Computed values

- Bi1 Cd1 Li1 (F-43m, no. 216): PET-OMAD-S (machine-learned potential) (remark: without LO-TO splitting) highest zone-center phonon 219 cm-1
- wurtzite ZnO, -1% uniaxial strain along [1-100]: r2SCAN+D3(BJ) volume 12 Å³/atom [lab value: unstrained ZnO (P63mc): volume = 11.90 Å³/atom (293 K, diffraction)]
- Ga2 S3 Sb2 Te3 (R-3m, no. 166): r2SCAN+D3(BJ) density of states within about 0.2 eV of the Fermi level 0.187 states/eV per atom
- Br6 Li1 Rb2 Rh1 (P-3m1, no. 164), +3% uniaxial strain along [11-20]: r2SCAN volume 31 Å³/atom
- As1 In4 P1 Sb2 (Pmm2, no. 25): HSEsol computed band gap 0.2 eV
- GeO2 (I41/amd): r2SCAN lattice constant a 3.709 Å, lattice constant c 9.062 Å, density 5.576 g/cm³, mean distance to the nearest neighbour 1.876 Å [lab value: GeO2 (phase not stated): density = 4.228 g/cm³ (given as specific gravity)]
- As1 Cu1 Ga2 S2 (I-4m2, no. 119), +2% uniaxial strain along [100], other dimensions held: r2SCAN lowest optical phonon at the zone centre (negative if imaginary) 72.05 cm⁻¹
- Ge8 S1 Se6 Te1 (Cmmm, no. 65): r2SCAN density 5.624 g/cm³, mean distance to the nearest neighbour 2.784 Å, lattice constant a 7.969 Å, lattice constant b 22.58 Å, lattice constant c 3.987 Å, mean distance from the Ge site to its 6 nearest neighbours 2.821 Å
- S2 Se2 Tl3 V1 (Fmm2, no. 42): vdW-DF2 formation energy -0.8 eV/atom
- C2 Nb3 Si2 V1 (P3m1, no. 156), on the lattice of Nb3VGa2C2: optB88-vdW density of states within about 0.2 eV of the Fermi level 0.585 states/eV per atom
- In7 P2 Sb5 (R3m, no. 160): LDA (remark: doubtful: it includes the strain energy of another functional's geometry) formation energy -0.1 eV/atom
- As1 Ga3 In1 Sb3 (Pm, no. 6): HSE06 computed band gap 0.0 eV
- Hf1 Pt1 Sr1 (P4/nmm, no. 129): r2SCAN resistivity at 300 K 33 μΩ cm
- ZrNH (F-43m): MN15 computed band gap 4.3 eV
- Ca1 O6 Pb2 Sr1 (Pmc2₁, no. 26): HSE06 electron effective mass 0.42 m_e
- Ba1 Ga2 Se4 (I4/m, no. 87): MACE-MPA-0 (machine-learned potential) (remark: without LO-TO splitting) highest zone-center phonon 270 cm-1
- Al4 Ca3 Zn2 (P-62m, no. 189): HSE06 (remark: doubtful) density of states within about 0.2 eV of the Fermi level 0.359 states/eV per atom
- Mo3 W5 (Cmmm, no. 65): r2SCAN electron-phonon coupling constant λ 0.313, electrons' mean free path at 300 K 15.20 nm
- Hg1 K2 Te1 (Fm-3m, no. 225): MS2 (remark: doubtful: it includes the strain energy of another functional's geometry) formation energy -0.7 eV/atom
- Ru2 Y2 Zn1 (Immm, no. 71): MACE-MPA-0 (machine-learned potential) formation energy -0.4 eV/atom
- Cl6 Cs2 Ir1 Na1 (Fm-3m, no. 225), +1.6% uniaxial strain along [110]: r2SCAN energy relative to the unstrained cell 0.731 meV/atom, uniaxial stress, positive in tension 0.525 GPa
- Al1 N1 (F-43m, no. 216): BEEF-vdW volume 11 Å³/atom [lab value: Al1 N1 (P63mc): volume = 10.43 Å³/atom (diffraction)]
- Si2 W2 Zr1 (P4/mbm, no. 127): vdW-DF-cx density of states within about 0.2 eV of the Fermi level 0.657 states/eV per atom
- As1 Bi3 Ga3 In1 (Amm2, no. 38): r2SCAN+rVV10 volume 31 Å³/atom
- As1 Cd1 N1 Th1 (R-3m, no. 166): PBEsol hole mass (harmonic mean over directions) 0.505 m_e, shear modulus (Hill average) 50.15 GPa, Young's modulus (Hill average) 128.5 GPa, elastic constant C11 169.5 GPa, elastic constant C12 76.50 GPa
- Nb3 S5 Se1 (P3m1, no. 156): r2SCAN+rVV10 (remark: doubtful: it includes the strain energy of another functional's geometry) formation energy -1.2 eV/atom
- C1 Ga2 Ti6 (P4/mmm, no. 123): rMS-RPBEl (remark: doubtful: it includes the strain energy of another functional's geometry) formation energy -0.5 eV/atom
- Be1 Cd1 Te3 Zn1 (Cc, no. 9): HISS volume 28 Å³/atom
- B2 Ga1 In1 N4 (I-42m, no. 121), at 3 GPa: HSE06 computed band gap 3.4 eV
- Al1 Ir1 Mg1 Ru1 (F-43m, no. 216): HSE06 volume 14 Å³/atom
- Cd1 Hg1 Se1 Te1 (Pm, no. 6), -1.6% uniaxial strain along [001]: Stillinger-Weber (force field) lowest optical phonon at the zone centre (negative if imaginary) 46.72 cm⁻¹
- Al1 Br4 Hg2 In1 (Cm, no. 8): HISS computed band gap 1.4 eV